Computed values

monoclinic Mo5Ag (P2/m) | HSE06 (remark: doubtful: it includes the strain energy of another functional's geometry) | E_form: 0.29 eV per atom
monoclinic ordered PbSnSe0.5Te0.75S0.75 (C2/m) | LDA (remark: doubtful: it includes the strain energy of another functional's geometry) | E_form: -0.38 eV per atom
orthorhombic TiSb4 (Cmmm) | SevenNet-0 (machine-learned potential) | E_form: -0.21 eV per atom
Y3PtZn2 (P-3m1) | PET-OMAD-S (machine-learned potential) | E_form: -0.66 eV per atom
BaBi2B2O7 (R32) | HSE06 | E_form: -2.07 eV per atom
tetragonal ordered MgSe0.5Te0.5 (I-42d) | SCAN+rVV10 | E_form: -1.19 eV per atom
Ca2Nb2O7 (C2/m) | r2SCAN+rVV10 | E_form: -3.19 eV per atom [expt.: Ca2Nb2O7 (P21): formation enthalpy = -3346 kJ/mol (298.15 K)]
monoclinic ordered Zn0.2Cd0.4Hg0.4Se0.4Te0.6 (Cm) | PBEsol | E_form: -0.32 eV per atom
Pt2PdSi4 (R-3m) | MACE-MPA-0 (machine-learned potential) | E_form: -0.49 eV per atom
orthorhombic La2Ni2Zn (Immm) | MACE-MPA-0 (machine-learned potential) | E_form: -0.37 eV per atom
WMoS2Te2 (Pm), sheet, 1 layer | rVV10 | E_form: -0.40 eV per atom
tetragonal ZrTa5Ir2 (P-4m2) | BEEF-vdW | E_form: -0.44 eV per atom
orthorhombic Hf4SiC2 (Cmcm) | r2SCAN+SOC (remark: doubtful: it includes the strain energy of another functional's geometry) | E_form: -0.93 eV per atom
orthorhombic ordered Ba0.75Ca0.25RuO3 (Amm2) | r2SCAN (remark: doubtful: it includes the strain energy of another functional's geometry) | E_form: -2.03 eV per atom
monoclinic Nb2O5 (C2/m) | WC (remark: doubtful: it includes the strain energy of another functional's geometry) | E_form: -2.65 eV per atom [expt.: Nb2O5 (high-temperature form, P2/m): formation enthalpy = -454 kcal/mol (298 K)]
triclinic Y2Pd3Pt3Si (P1) | SOGGA11 (remark: doubtful: it includes the strain energy of another functional's geometry) | E_form: -1.03 eV per atom
LaYCu4O8 (I-4) | BLYP (remark: doubtful: it includes the strain energy of another functional's geometry) | E_form: -1.71 eV per atom
monoclinic TiSi2O6 (Cc) | r2SCAN (remark: doubtful: it includes the strain energy of another functional's geometry) | E_form: -3.09 eV per atom
monoclinic AlYO3 (C2/m) | r2SCAN | E_form: -3.55 eV per atom [expt.: AlYO3 (perovskite, Pnma): formation enthalpy = -1813.4 kJ/mol (298 K)]
hexagonal LaFI2 (P6_3/mmc), two-dimensional structure, layer number N = 1 | TPSS (remark: doubtful: it includes the strain energy of another functional's geometry) | E_form: -2.55 eV per atom
cubic CsLiSeO4 (F-43m) | TM (remark: doubtful: it includes the strain energy of another functional's geometry) | E_form: -1.49 eV per atom
monoclinic InGaAl4As6 (Cm) | PBEsol+D3 (remark: doubtful: it includes the strain energy of another functional's geometry) | E_form: -0.38 eV per atom
tetragonal Zr5Te4 (I4/m) | r2SCAN | E_form: -0.97 eV per atom
SrZn2AlSi (I4mm) | HSE06 (remark: doubtful: it includes the strain energy of another functional's geometry) | E_form: -0.29 eV per atom
Mg2ZnHgSe2Te2 (Amm2) | HSE06 | E_form: -0.84 eV per atom
orthorhombic ordered Mg0.5Zn0.5SiAs2 (Ama2) | r2SCAN | E_form: -0.25 eV per atom
cubic CsKLiAlH6 (F-43m) | r2SCAN | E_form: -0.31 eV per atom
PdSe (P42/m) | PBEsol | E_form: -0.33 eV per atom
tetragonal ZrAu2 (I4/mmm) | MACE-MPA-0 (machine-learned potential) | E_form: -0.58 eV per atom
orthorhombic Ti3Ir2NiGaSi2 (Amm2) | LDA | E_form: -0.84 eV per atom
Ba2Sr3SnS6 (C2) | PET-MAD-S 1.6 (machine-learned potential) | E_form: -2.12 eV per atom
orthorhombic Ba2GeO4 (Ama2) | GAM (remark: doubtful: it includes the strain energy of another functional's geometry) | E_form: -2.22 eV per atom